Simulation summary

Compound	Symmetry	System	Functional	Remark	Highest phonon wavenumber at q = 0 (without LO–TO splitting) [cm⁻¹]	measured
rock-salt yttrium monosulfide	-	+1% uniaxial deformation along [110]	GGA-PBEsol	without LO-TO splitting	299	-
ordered Nb0.5Ta0.5Al	I4/mmm	-	PET-OMAD-S (machine-learned potential)	without LO-TO splitting	317	-
zinc-blende gallium(III) arsenide	F-43m	-	GFN1-xTB (tight binding)	without LO-TO splitting	213	highest zone-centre phonon = 269 cm⁻¹ (far-infrared ellipsometry)
WMoC	I-4m2	-	GGA-PBEsol	without LO-TO splitting	764	-
D022 titanium trialuminide	-	-	PET-OMat-S (machine-learned potential)	without LO-TO splitting	340	-
Ti-Ta-Cu compound TiTaCu2	Fm-3m	-	GGA-PBEsol	without LO-TO splitting	236	-
CuAu-type In0.5Ga0.5P	-	-	GGA-PBEsol	without LO-TO splitting	337	In0.5Ga0.5P (alloy, F-43m): highest zone-centre phonon = 372 cm⁻¹ (infrared transmission)
TaNb2CN2	P-6m2	-	GGA-PBEsol	without LO-TO splitting	675	-